Formula & Space group & System & Functional & Remark & Maximum zone-center phonon frequency (no LO-TO splitting) [cm^-1] & observed \\
\hline
BaAu2GeTe4 & I222 & - & r²SCAN & without LO-TO splitting & 223 & - \\
cubic double perovskite Sr2AlTaO6 & - & - & PBEsol & without LO-TO splitting & 859 & - \\
SrH2PbO2BrCl & Cm & +1% [100] uniaxial strain & r²SCAN & without LO-TO splitting & 3763 & - \\
CIN & R3m & P = 3 GPa & rVV10 & without LO-TO splitting & 2146 & CIN (R3m) at ambient pressure: highest zone-centre phonon = 2172 cm⁻¹ (78 K, Raman) \\
CsNaMg2Sb2 & P4mm & - & PET-OMat-S (machine-learned potential) & without LO-TO splitting & 257 & - \\
SrVNO2 & Ima2 & - & PBEsol & without LO-TO splitting & 883 & - \\
zinc-blende ZnSe & F-43m & -1% biaxial strain in the (110) plane & PBEsol & without LO-TO splitting & 215 & unstrained ZnSe (zinc blende, F-43m): highest zone-centre phonon = 205 cm⁻¹ (powder, 300 K, Raman scattering) \\
TiRu2P2 & I4/mmm & - & PBEsol & without LO-TO splitting & 575 & - \\
ZnY3C (zinc yttrium carbide) & Pm-3m & - & MACE-MPA-0 (machine-learned potential) & without LO-TO splitting & 288 & - \\
MoN (molybdenum nitride) & P6_3/mmc & ε_biax = +2.4% in the (10-10) plane, all other strains zero & PBEsol & without LO-TO splitting & 546 & - \\
Tl2ICl & Amm2 & ε_biax = +1% in the (001) plane, all other strains zero & LDA & without LO-TO splitting & 118 & - \\
intermetallic Nb4W & I4/m & - & MACE-MPA-0 (machine-learned potential) & without LO-TO splitting & 220 & - \\